HgCr2O4 (space group I41/amd), -3% biaxial strain in the (100) plane by PET-OMat-S (machine-learned potential) -> cell volume per atom 12.0 Å^3/atom; vs expt.: unstrained HgCr2O4 (Fd-3m): volume = 11.53 Å³/atom (293 K, diffraction)
ScGe2BiS5 (space group R3m) by hybrid DFT (HSE06) -> computed minimum direct band gap 0.634 eV
ZnSnAs2 (space group Cm) by DFT (PBEsol) (remark: doubtful: it relaxed to a cell whose proportions differ from the given one's by over 8%) -> formation energy -0.12 eV per atom; vs expt.: ZnSnAs2 (I-42d): formation enthalpy = -58.6 kJ/mol
Ti2MoPt (space group P4/mmm) by MACE-MPA-0 (machine-learned potential) -> cell volume per atom 15.8 Å^3/atom